hexagonal Fe₂BP₃O₁₂ [P6₃/m]
functional: r²SCAN0
formation energy per atom: -2.4 eV per atom

LiF
functional: HSE06+D3
atomic volume: 8 A^3/atom
expt.: volume = 8.17 Å³/atom (diffraction)